How well do first-principles methods describe orthorhombic TmCoO3?

### Volume
| source | value | notes |
|---|---|---|
| measured | 10.13 Å³/atom | diffraction |
| PBE+U | 10.2 Å³/atom | calculated |
| GGA-PBE | 10.2 Å³/atom | calculated |
| r2SCAN+rVV10 | 9.81 Å³/atom | calculated |
| r2SCAN+U | 9.94 Å³/atom | calculated |